BeSiO3 (space group C2/m) | DFT-r2SCAN | magnetic moment 0.0 μB per atom
Cu3AlP2 (space group I-42d) | r2SCAN+rVV10 | density 5.47 g/cm³ | energy above competing phases 110 meV/atom | cohesive energy 4.06 eV/atom
CaSnGe6Se8 (space group #71) | r2SCAN+rVV10 | density 5.50 g/cm³ | cohesive energy 3.67 eV/atom | states at Fermi level 0.012 per eV per atom
CaReO3 (calcium rhenium oxide) (space group #62) | DFT-HSE06 | largest atomic moment 1.35 μB | magnetisation 0.00 T | lead of parallel spins over the best other order -302 meV per magnetic atom
SrCu4O3 (strontium copper oxide) (space group #12) | DFT-r2SCAN | volume 15 Å³ per atom
Sr4Ca4Ti3Ge5O24 (space group #88), (001) surface plane | DFT-r2SCAN | surface energy 1.2 J/m²
copper peroxide (space group #61) | r2SCAN+U | magnetic moment 0.0 μB per atom
InAlO3 (space group C2/m) | DFT-r2SCAN | formation energy -2.5 eV per atom
HfGeF8 (space group #15) | r2SCAN+rVV10 | magnetic moment 0.0 μB per atom
Zr3W2N3 (zirconium tungsten nitride) (space group #129) | DFT-r2SCAN | density 10.83 g/cm³ | cohesive energy 7.36 eV/atom | states at Fermi level 0.247 per eV per atom
Sc2SnTe5 (scandium tin telluride) (space group #8) | r2SCAN+rVV10 | volume 31 Å³ per atom
RbSnSb (space group P63mc) | HSE06 with spin-orbit coupling | calculated band gap 0.4 eV
ScGaN2 (scandium gallium nitride) (space group #31) | DFT-r2SCAN | volume 11 Å³ per atom
rutile-type ZrO2 (space group P42/mnm) | DFT-HSE06 | volume 13 Å³ per atom; vs expt.: ZrO2 (P21/c): volume 11.70 Å³/atom (diffraction)
SbTe3 (space group #12) | r2SCAN+rVV10 | volume 34 Å³ per atom
AgO (space group P42/mmc) | r2SCAN+rVV10 | density 7.19 g/cm³ | cohesive energy 3.18 eV/atom | states at Fermi level 0.425 per eV per atom; vs expt.: AgO (P21/c): density 7.5 g/cm³ (298 K)
Mg2VO3 (space group P-3m1) | r2SCANh | formation energy -2.8 eV per atom
ZnGe2P2 (space group #164) | r2SCAN+rVV10 | volume 18 Å³ per atom
Mn3FeV2F12 (manganese iron vanadium fluoride) (space group #3) | r2SCAN+U | volume 12 Å³ per atom
Mn-Ir-Pd compound Mn2IrPd2 (space group #65) | DFT-r2SCAN | volume 14 Å³ per atom
La2Re3O9 (lanthanum rhenium oxide) (space group #165), (01-12) surface plane | DFT-r2SCAN (remark: may be polar) | surface energy 1.4 J/m²
Ni5SiB2 (space group #140), (103) surface plane, spin polarisation off | DFT-r2SCAN | surface energy 2.2 J/m²
Sc7Pd3H8 (space group P4/mmm) | DFT-r2SCAN | formation energy -0.8 eV per atom
breyite (CaSiO3) (space group P-1) | the RPA on two polymorphs | correction by the RPA to the energy above the start 0.0 meV per atom | energy above the start by the RPA 0.0 meV per atom | lowering by the RPA of the energy above the start 0.0 meV per atom